Computed values

crystal  symmetry  system  theory  remark  calculated lowest direct bandgap [eV]  lab value
trigonal MgHgZn$_2$S$_4$  P3m1, no. 156  -  PBEsol  -  0.851  -
trigonal ordered In$_{0.5}$Ga$_{0.5}$N  P3m1, no. 156  -  WC  -  0.242  In0.5Ga0.5N (alloy, wurtzite, P63mc): band gap = 1.75 eV (film, 295 K, optical absorption)
orthorhombic Ca$_2$SnO$_4$  Pbam, no. 55  -1.5% [001] uniaxial strain, lateral dimensions fixed  PBE+D3  -  2.682  unstrained Ca2SnO4 (Pbam): band gap = 5.05 eV
rhombohedral ordered In$_{0.5}$Al$_{0.5}$N  R3m, no. 160  -  TPSS  -  0.671  In0.5Al0.5N (alloy, wurtzite, P63mc): optical gap = 2.56 eV (film, sputtered on sapphire, degenerate n-type 10^20-10^21 cm-3, Burstein-Moss shifted)
tetragonal SrTiO3  I4/mcm  -  PBEsol  -  1.813  band gap = 3.26 eV (perovskite, single crystal, 3 K, optical absorption)
PbGe3SeSTe2  Pm  -  RPBE  -  0.507  -
rhombohedral ordered AlP$_{0.5}$As$_{0.5}$  R3m, no. 160  biaxially strained by +2% in the (0001) plane  GW (G0W0 from PBEsol)  -  2.639  -
monoclinic Si$_2$GeN$_4$  P2$_1$/m, no. 11  -  HSE06@PBE  -  5.384  -
triclinic ordered Hf$_{0.5}$Zr$_{0.5}$Cl$_4$  P$\bar{1}$, no. 2  biaxially strained by -2.4% in the (100) plane  HSE06@PBE  -  5.164  -
Sn3SSe5  -  sheet  LAK  -  1.713  -
wurtzite AlP  -  under 4 GPa  GW (G0W0 from PBE)  -  3.446  AlP (zincblende, F-43m) at ambient pressure: smallest direct gap = 3.62 eV (300 K, excitonic gap, photoluminescence)
orthorhombic ordered MoS$_{1.5}$Se$_{0.5}$  Imm2, no. 44  -  GFN1-xTB (tight binding)  doubtful: it relaxed to a cell whose proportions differ from the given one's by over 8%  0.889  -
cubic Cs$_2$ZrI$_6$  -  biaxially strained by +0.8% in the (001) plane  GLLB-SC  -  3.086  -
rhombohedral WS$_2$  -  -  LDA  -  1.898  smallest direct gap = 2.06 eV (3R, 77 K, A exciton transition energy, exciton binding not added)
orthorhombic Pb$_2$SnTe$_4$  Ama2, no. 40  -  r2SCAN  -  0.888  -
monoclinic ordered PtS$_{1.25}$Se$_{0.75}$  Cm, no. 8  in the Sn$_4$S$_5$Se$_3$ lattice  PBEsol  -  0.915  -
trigonal In$_3$GaSe$_3$S  P3m1, no. 156  -  PBE+D3(BJ)  -  0.478  -
wurtzite CdTe  P63mc  -  LDA  -  0.755  CdTe (P63mc): band gap = 1.47 eV (film, UV-Vis absorption)
SbTiNbO6  P-1  -  PBEsol0  -  4.044  -
monoclinic InAl$_7$P$_5$As$_3$  Cm, no. 8  in the InGa$_7$P$_5$As$_3$ lattice  PBEsol  -  1.516  -
Pb2Sn4SSe5  Cm  -0.5% uniaxial strain along [001]  PBE  -  0.189  -
BiInGa2O6  R3  -  HSE06  -  3.645  -
orthorhombic GeSi$_2$O$_6$  C222, no. 21  [001] axis strained uniaxially by -1.5%  PBEsol  -  4.702  -
SnAsSe  -  2D slab, in the GeAsSe lattice  HSE06@PBE  -  2.337  -